Calculated properties

[PBEsol] HfNbCN (space group P3m1): electron-phonon resistivity at 300 K = 24.0 micro-ohm cm
[PBEsol] B4P3N (space group P-43m): average κL at 300 K = 168.6 W m-1 K-1, κl,avg (300 K, no isotope scattering) = 176.9 W m-1 K-1
[r2SCAN] rock-salt CaS (space group Fm-3m), at 3 GPa: electron band mass = 0.39 m₀
[LDA] Sr4TeS3 (space group Pm-3m): total (electronic + ionic) dielectric constant = 13.7
[PBEsol] YScGa2N4 (space group P4mm) (remark: doubtful): electron band mass = 0.26 m₀
[PBEsol] wurtzite AlN (space group P63mc), +3% uniaxial strain along [1-100]: V/N = 10.6 Å³/atom [measured: unstrained AlN (P63mc): volume = 10.43 Å³/atom (diffraction)]
[LDA] LiI (space group P6_3mc) (remark: without LO-TO splitting): maximum zone-center phonon frequency (no LO-TO splitting) = 328 cm^-1 [measured: LiI (Fm-3m): highest zone-centre phonon = 144 cm⁻¹ (film, far-infrared transmission)]
[PBEsol] fluorite-type LuH2 (space group Fm-3m): unit-cell parameter a = 4.963 Å, volumetric mass density = 9.617 g/cm³, nearest-neighbor distance averaged over all atoms = 2.149 Å [measured: a = 5.033 Å (fluorite type), density = 9.22 g/cm³ (fluorite)]
[PBEsol] Ba2NCl (space group R-3m): theoretical Eg^dir = 0.926 eV
[PBEsol] ScCuS2 (space group P3m1), -0.8% strain applied along the [0001] axis (remark: without LO-TO splitting): maximum zone-center phonon frequency (no LO-TO splitting) = 373 cm^-1
[r2SCAN] W5Ti3 (space group R32) (remark: without LO-TO splitting): maximum zone-center phonon frequency (no LO-TO splitting) = 322 cm^-1
[MACE-MPA-0 (machine-learned potential)] LiAlSi (space group F-43m), +2% biaxial strain in the (110) plane: lowest zone-center optical phonon frequency (negative if imaginary) = 293.1 cm^-1
[PBEsol] Cu3Ir (space group Pm-3m): formation enthalpy = 0.12 eV per atom
[PBEsol] GaAlP2 (space group P-4m2): directional harmonic mean hole mass ⟨1/mh*⟩⁻¹ = 0.274 m₀
[bond-order (force field)] hexagonal ZnTe (space group P6_3mc), +0.8% strain applied along the [0001] axis: V/N = 27.5 Å³/atom [measured: unstrained ZnTe (P63mc): volume = 27.59 Å³/atom (diffraction)]
[PBEsol] Si3GeO8 (space group Immm): V/N = 8.2 Å³/atom
[r2SCAN] damiaoite (PtIn2): electronic density of states near the Fermi level (within about 0.2 eV) = 0.363 states/eV per atom, average Fermi velocity = 11.87 10⁵ m/s, free-carrier plasma energy averaged over all directions = 7.988 eV, direction-averaged resistivity scaling figure of merit (ρ0λ) = 9.471 10⁻¹⁶ Ω m²
[LDA] ScPt2 (space group Fd-3m): bulk modulus B0 = 218 GPa
[PBEsol] LuVS4 (space group I4_1/amd) (remark: without LO-TO splitting): maximum zone-center phonon frequency (no LO-TO splitting) = 518 cm^-1
[SCAN] zinc-blende GaP, (001) biaxial strain, ε = -2.4%: V/N = 19.7 Å³/atom [measured: unstrained GaP (F-43m): volume = 20.24 Å³/atom (diffraction)]
[LDA] delafossite AgInO2 (remark: doubtful: the gap is so narrow that the bands may be inverted): directional harmonic mean hole mass ⟨1/mh*⟩⁻¹ = 0.742 m₀
[WC] NiCuAl3 (space group P3m1): electronic density of states near the Fermi level (within about 0.2 eV) = 0.198 states/eV per atom
[r2SCAN] ZnAl (space group Fd-3m): average Fermi velocity = 13.61 10⁵ m/s
[PBEsol] Heusler LuNi2Sn: V/N = 15.7 Å³/atom [measured: volume = 15.97 Å³/atom (diffraction)]